{"compound": "Ti₂TaSiC₄", "space_group": "P3m1, #156", "method": "SCAN", "density of states within about 0.2 eV of the Fermi level [states/eV per atom]": 0.334}
{"compound": "inverse trirutile V₂WO₆", "system": "-0.75% [100] uniaxial strain", "measured": "unstrained V2WO6 (P42/mnm): density 6560 kg/m³; unstrained V2WO6 (trirutile, P42/mnm): a = 4.629, c = 8.912 Å (X-ray powder diffraction)", "method": "r2SCAN meta-GGA", "lattice constant c [Å]": 8.883, "density [g/cm³]": 6.707, "mean distance to the nearest neighbour [Å]": 1.935, "shortest distance from O to its first shell of neighbours [Å]": 1.926, "longest distance from O to its first shell of neighbours [Å]": 2.014, "mean transverse strain [%]": 0.297}
{"compound": "C₂H₆Mg", "space_group": "P2₁/c, #14", "method": "HSE06+D3(BJ)", "mean electron effective mass [electron masses]": 0.47}
{"compound": "barium palladium chloride (BaPdCl₆)", "space_group": "R-3m, #166", "method": "PET-OMat-S+D3(BJ) (machine-learned potential)", "remark": "without LO-TO splitting", "highest zone-center phonon frequency [cm⁻¹]": 310}
{"compound": "naphthalene (C₁₀H₈)", "method": "r2SCAN+D3(BJ)", "mean electron effective mass [electron masses]": 3.47}
{"compound": "SnZn₆SiNF", "space_group": "F-43m, #216", "method": "r2SCAN meta-GGA", "volume [Å³ per atom]": 15}
{"compound": "intermetallic Ti₂IrAl₅", "space_group": "C2/m, #12", "method": "r2SCAN meta-GGA", "density of states within about 0.2 eV of the Fermi level [states/eV per atom]": 0.479, "shear modulus (Hill average) [GPa]": 72.21, "Young's modulus (Hill average) [GPa]": 184.8, "Poisson's ratio (Hill average)": 0.280, "longitudinal speed of sound in a polycrystal [km/s]": 6.417, "transverse speed of sound in a polycrystal [km/s]": 3.548}
{"compound": "antiperovskite SnCa₃O", "space_group": "Pm-3m, #221", "system": "at p = 2 GPa", "measured": "SnCa3O (Pm-3m) at ambient pressure: volume 22.59 Å³/atom (diffraction)", "method": "DFT (PBEsol)", "volume [Å³ per atom]": 21}
{"compound": "tungstic oxide", "space_group": "P2₁/c, #14", "measured": "WO3 (P4/nmm): volume 13.83 Å³/atom (diffraction)", "method": "AM05", "volume [Å³ per atom]": 14}
{"compound": "ZrTeSe₄", "space_group": "C2/m, #12", "system": "-1.5% biaxial strain parallel to (100)", "method": "PET-OMat-S+D3(BJ) (machine-learned potential)", "energy relative to the unstrained cell [meV/atom]": 4.023, "mean in-plane stress, positive in tension [GPa]": -1.698}
{"compound": "Rb₈SeSTe₂", "space_group": "P2/m, #10", "method": "SCAN+rVV10", "calculated smallest direct gap [eV]": 2.019}
{"compound": "cesium hexafluorostannate(IV)", "space_group": "Fm-3m, #225", "method": "PET-MAD-S 1.6+D3(BJ) (machine-learned potential)", "lowest optical phonon at the zone centre (negative if imaginary) [cm⁻¹]": 71.39}
{"compound": "lead germanide (PbGe₃)", "space_group": "P-4m2, #115", "system": "in the unit cell of SnGe₃", "method": "HSEsol", "density of states within about 0.2 eV of the Fermi level [states/eV per atom]": 0.027}
{"compound": "In2Tl2Al3As7", "space_group": "R3m", "system": "on the lattice of In2Tl2Al3Sb7", "method": "HSE06 hybrid DFT", "calculated band gap [eV]": 0.0}
{"compound": "Sn₂WS₄Se₂", "space_group": "P1, #1", "system": "P1-type ordering", "method": "r2SCAN+rVV10", "volume [Å³ per atom]": 23}
{"compound": "Pt2ZnAl2", "space_group": "P-3m1", "system": "at 8 GPa", "method": "vdW-DF3-opt2", "volume [Å³ per atom]": 15}